Computed values

HSE06 run on orthorhombic TaMoAu₂ [Pmmm], lattice parameters set to TaMoIr₂ values finished: near-Fermi-level density of states (DOS, window half-width ≈ 0.2 eV) = 0.627 states/eV per atom, average Fermi velocity = 4.699 10⁵ m/s
r2SCAN run on monoclinic Cu₂SiS₃, under biaxial strain of +3% in the (001) plane finished: εs = 9.9
DD-r²SCANH run on tetragonal Ga₄AlN₅ [I-4m2] finished: calculated band-gap energy = 4.00 eV [measured: Al0.2Ga0.8N (alloy, P63mc): band gap 3.81 eV (film, photoluminescence peak)]
HSE06 run on tetragonal SrPtMg₂Si [I4mm] finished: near-Fermi-level density of states (DOS, window half-width ≈ 0.2 eV) = 0.299 states/eV per atom
HSE03 run on L21 FeCo₂Ga, under biaxial strain of +2.4% in the (001) plane (remark: without LO-TO splitting) finished: maximum zone-center phonon frequency (no LO-TO splitting) = 253 cm^-1
r2SCAN run on triclinic rubidium tribromide [P-1], lattice parameters set to KBr₃ values (remark: without LO-TO splitting) finished: maximum zone-center phonon frequency (no LO-TO splitting) = 165 cm^-1
r2SCAN run on Au5Sn [R32], at 20 GPa finished: near-Fermi-level density of states (DOS, window half-width ≈ 0.2 eV) = 0.235 states/eV per atom
r²SCAN+rVV10 run on B2 NiMn [Pm-3m], [111] axis strained uniaxially by +1.5% finished: calculated band-gap energy = 0.00 eV [measured: unstrained NiMn (L1_0, P4/mmm): band gap 0 eV (a metal, no gap)]
r2SCAN run on monoclinic Sn₃Ge₂Si₃ [Cm] finished: mass density = 4.671 g/cm³, avg. NN distance rNN = 2.517 angstrom, unit-cell edge length a = 13.89 angstrom, b-axis length = 4.193 angstrom, lattice parameter c = 7.259 angstrom, β angle of the conventional unit cell = 100.0 degrees
SevenNet-l3i5 (machine-learned potential) run on orthorhombic ZrTi₂N [Cmmm] finished: lowest optical phonon frequency at Γ (imaginary shown as negative) = 132.6 cm^-1
PBEsol run on rhombohedral BaGa₂PbO₆ [R-3] finished: enthalpy of formation = -1.83 eV/atom
r2SCAN run on tetragonal CaAg₂Ge₂ [I4/mmm] finished: unit-cell edge length a = 4.315 angstrom, lattice parameter c = 10.94 angstrom, mass density = 6.540 g/cm³, avg. NN distance rNN = 2.673 angstrom, shortest center-to-vertex distance in the Ge coordination polyhedron = 2.393 angstrom, distance from germanium to the furthest atom in its first coordination sphere = 2.650 angstrom [measured: a = 4.33, c = 10.93 Å (diffraction)]